SeO2 (No. 40)
functional: LDA
computed direct band gap: 3.780 eV

Mg2CdZnSe4 (No. 160)
functional: DD-r2SCANH
computed direct band gap: 2.930 eV

GeSi2N4 (No. 227), P = 5 GPa
functional: DD-r2SCANH
computed direct band gap: 5.368 eV

wolframite-type ScNbO4
functional: vdW-DF
computed direct band gap: 3.529 eV
lab value: optical gap = 4.8 eV (from a fit with excitons, not a Tauc plot, at room temperature, by diffuse reflectance, on a powder)

Ag2CdGeTe4 (No. 121)
functional: HSE12
computed direct band gap: 0.859 eV

Cs2P2SO5 (Imm2)
functional: HISS
computed direct band gap: 6.281 eV

AsFCl2 (No. 8), P = 4.5 GPa
functional: rVV10
computed direct band gap: 2.952 eV

Cd2SnGeAs4 (No. 82)
functional: r2SCANh+SOC
computed direct band gap: 0.357 eV

Ca2MgTe3 (No. 9)
functional: r2SCAN
computed direct band gap: 3.288 eV

B2CSe (No. 122), lattice parameters set to B2CS values
functional: sX-LDA
computed direct band gap: 1.226 eV

Rb2CdF2I2 (No. 139), biaxially strained by -1.5% in the (001) plane
functional: SOGGA
computed direct band gap: 2.488 eV

Ga7AlAs7Sb (No. 160)
functional: r2SCANh+SOC
computed direct band gap: 0.393 eV

Sn2C3 (No. 119)
functional: optB86b-vdW
remark: doubtful: the gap is so narrow that the bands may be crossed or inverted
computed direct band gap: 0.142 eV

rock-salt MgO, (110)-plane biaxial strain: +3.6%, cell clamped out of plane
functional: PBEsol
computed direct band gap: 3.879 eV
lab value: unstrained MgO (rock salt, Fm-3m): band gap = 7.7 eV

SrGa2O4 (No. 4)
functional: GAM
computed direct band gap: 2.916 eV

orthorhombic Sb2Se3 (No. 62), biaxially strained by -2% in the (010) plane
functional: sX-LDA
computed direct band gap: 1.111 eV
lab value: unstrained Sb2Se3 (orthorhombic, Pnma): smallest direct gap = 1.17 eV (298 K)

ordered Sn0.2Si0.8 (No. 119), lattice parameters set to GeSi4 values
functional: HISS
computed direct band gap: 0.736 eV

Ca2CdO3 (No. 164)
functional: optB88-vdW
computed direct band gap: 2.623 eV

Cu2AlBS4 (No. 82), biaxially strained by +1.6% in the (001) plane
functional: r2SCAN
computed direct band gap: 2.043 eV

Mg2SSe (P-4m2), +1.5% biaxial strain in the (100) plane, other dimensions held
functional: r2SCAN
computed direct band gap: 3.309 eV

AgCuZnSiSe4 (I-4)
functional: HSE12
computed direct band gap: 1.822 eV

Ba2Ta2O7 (Imma), +1.2% shear strain between [001] and [010]
functional: DD-r2SCANH
computed direct band gap: 5.449 eV

Li2Al2Se3Te (C2)
functional: r2SCANh+SOC
computed direct band gap: 3.534 eV

wurtzite-derived Mg2PN3, under uniaxial strain of -1% in the [001] direction
functional: HSE06
computed direct band gap: 5.821 eV

PtS2Cl2 (No. 12), under uniaxial strain of +2.4% in the [010] direction
functional: HSE06+D3
computed direct band gap: 1.246 eV
energy difference ΔE with respect to the unstrained lattice: 4.050 meV/atom
σ_uniaxial (tensile > 0): 2.637 GPa

Te (No. 152), under uniaxial strain of -1% in the [0001] direction
functional: rMGGAC
computed direct band gap: 1.356 eV
lab value: unstrained Te (P3221): band gap = 0.33 eV

InGa3Al2As6 (No. 25), lattice parameters set to InGa3Al2P6 values
functional: DD-r2SCANH
computed direct band gap: 1.826 eV

ordered Sc0.5Al0.5N (No. 12), ε = +2% along [100], all other strain components zero
functional: r2SCAN
computed direct band gap: 2.038 eV

MgZn3Te4 (P-43m), +1.5% biaxial strain in the (110) plane
functional: evGW0@r2SCAN
computed direct band gap: 2.493 eV
lab value: unstrained MgZn3Te4 (alloy, F-43m): band gap = 2.4 eV (UV-vis-NIR transmittance)

In4S4TeSe (No. 44), shear strain of +1.5% between the [010] and [001] directions
functional: r2SCAN
computed direct band gap: 1.989 eV

Sr3CaO4 (Pm-3m)
functional: sX-LDA
computed direct band gap: 4.574 eV

Au6As2O6SeS (R3), on the lattice of Ag6As2O6SeS
functional: HISS+SOC
computed direct band gap: 2.573 eV